With MS2, we obtain for AlB2-type VB2 [P6/mmm] an electronic DOS in a window of about ±0.4 eV centered on the Fermi energy of 0.375 states/eV per atom. Calculations on Au with GGA-PBE yield an electronic DOS in a window of about ±0.4 eV centered on the Fermi energy of 0.328 states/eV per atom. Calculations on HfTiN2 [P4/mmm] with revPBE yield an electronic DOS in a window of about ±0.4 eV centered on the Fermi energy of 0.396 states/eV per atom. With WC, we obtain for V [Im-3m] an electronic DOS in a window of about ±0.4 eV centered on the Fermi energy of 1.572 states/eV per atom. With r²SCAN, we obtain for Ag3Ir [Pm-3m] an electronic DOS in a window of about ±0.4 eV centered on the Fermi energy of 0.696 states/eV per atom. Calculations on ScTi2B6 [R-3m] with GGA-PBEsol yield an electronic DOS in a window of about ±0.4 eV centered on the Fermi energy of 0.201 states/eV per atom, a Voigt–Reuss–Hill shear modulus of 251.6 GPa, a Hill Young's modulus EH of 560.2 GPa, an ω_max(Γ) of the simulation cell of 890.6 cm^-1, an E_mix (ref. TiB2 and ScB2, both P6/mmm) of 9.673 meV/atom and a Poisson's ratio νH in the Hill approximation of 0.114. With vdW-DF, we obtain for Bi1 La2 [I4/mmm, #139] an electronic DOS in a window of about ±0.4 eV centered on the Fermi energy of 1.231 states/eV per atom. Calculations on In2 Ti1 [P4/mmm, #123] with r²SCAN yield an electronic DOS in a window of about ±0.4 eV centered on the Fermi energy of 0.558 states/eV per atom, a spin polarization near the Fermi level of -5.01 % and a maximum spin magnetic moment on a single atom of 0.679 Bohr magnetons. With LDA, we obtain for Mo an electronic DOS in a window of about ±0.4 eV centered on the Fermi energy of 0.655 states/eV per atom, a Drude plasma energy ħω_p averaged over directions of 8.902 eV and a direction-averaged ρλ of 5.794 10⁻¹⁶ Ω m². When Mo (Im-3m) is measured, the plasma energy is 7.46 eV (by Drude fit to optical constants). When Mo (Im-3m) is measured, the product of resistivity and mean free path is 7.7 10⁻¹⁶ Ω m² (film, 295 K, by Fuchs' model, Fuchs-Sondheimer fit of resistivity against thickness). With GGA-PBE, we obtain for Nb3V [Fm-3m] an electronic DOS in a window of about ±0.4 eV centered on the Fermi energy of 1.413 states/eV per atom. Calculations on B1 ZrC with LDA yield an electronic DOS in a window of about ±0.4 eV centered on the Fermi energy of 0.158 states/eV per atom. With r²SCAN, we obtain for Co2 Hf1 Si2 [I4/mmm, #139] an electronic DOS in a window of about ±0.4 eV centered on the Fermi energy of 0.473 states/eV per atom. With AM05, we obtain for Li [Fm-3m, #225] an electronic DOS in a window of about ±0.4 eV centered on the Fermi energy of 0.486 states/eV per atom, a Voigt–Reuss–Hill shear modulus of 6.15 GPa, a Hill Young's modulus EH of 15.85 GPa, a second-order elastic constant C11 of 14.94 GPa, a second-order elastic constant C12 of 11.31 GPa and a second-order elastic constant C44 of 13.04 GPa. When Li (Im-3m) is measured, the shear modulus is 2.83 GPa (acoustic pulse-echo). When Li (bcc, Im-3m) is measured, the Young's modulus is 11 GPa (298 K). Calculations on Pb1 Sc1 Se2 [P4/mmm, #123] with vdW-DF-cx yield an electronic DOS in a window of about ±0.4 eV centered on the Fermi energy of 0.633 states/eV per atom. Calculations on L12 PtAu3 with GGA-PBE (remark: doubtful) yield an electronic DOS in a window of about ±0.4 eV centered on the Fermi energy of 0.442 states/eV per atom. With r²SCAN, we obtain for N1 Ti1 an electronic DOS in a window of about ±0.4 eV centered on the Fermi energy of 0.416 states/eV per atom. With GGA-PBEsol, we obtain for ordered GaSb0.75P0.25 [P-43m, #215] an electronic DOS in a window of about ±0.4 eV centered on the Fermi energy of 0.040 states/eV per atom, a Voigt–Reuss–Hill shear modulus of 34.12 GPa, a Hill Young's modulus EH of 85.48 GPa, an ω_max(Γ) of the simulation cell of 306.5 cm^-1, an E_mix (ref. GaSb and GaP, both F-43m) of 48.28 meV/atom and a Poisson's ratio νH in the Hill approximation of 0.253. With GGA-PBEsol, we obtain for Al2 Co1 Ru1 [P4/mmm, #123] (2/2 SL) an electronic DOS in a window of about ±0.4 eV centered on the Fermi energy of 0.591 states/eV per atom. With rSCAN, we obtain for AlIn [P4/mmm] an electronic DOS in a window of about ±0.4 eV centered on the Fermi energy of 0.413 states/eV per atom. Calculations on Be1 Cu1 [R-3m, #166] with LAK yield an electronic DOS in a window of about ±0.4 eV centered on the Fermi energy of 0.236 states/eV per atom. Calculations on alpha-Ca with GGA-PBE yield an electronic DOS in a window of about ±0.4 eV centered on the Fermi energy of 1.180 states/eV per atom, a Voigt–Reuss–Hill shear modulus of 8.26 GPa, a Hill Young's modulus EH of 21.39 GPa, a second-order elastic constant C11 of 22.02 GPa, a second-order elastic constant C12 of 15.06 GPa and a second-order elastic constant C44 of 14.53 GPa. Experiment gives Ca (Fm-3m) a shear modulus of 7.9 GPa, a Young's modulus of 19.6 GPa (α (fcc)), a C11 of 22.8 GPa (single crystal), a C12 of 16 GPa (single crystal) and a C44 of 16 GPa. With LDA, we obtain for B2 TaW (1/1 SL) an electronic DOS in a window of about ±0.4 eV centered on the Fermi energy of 0.634 states/eV per atom, a Drude plasma energy ħω_p averaged over directions of 8.417 eV and a direction-averaged ρλ of 6.463 10⁻¹⁶ Ω m². With GGA-PBE, we obtain for Pd [Fm-3m] (remark: doubtful) an electronic DOS in a window of about ±0.4 eV centered on the Fermi energy of 1.673 states/eV per atom. With WC, we obtain for Ca1 P4 Pd4 Sr1 [Cmmm, #65] an electronic DOS in a window of about ±0.4 eV centered on the Fermi energy of 0.379 states/eV per atom.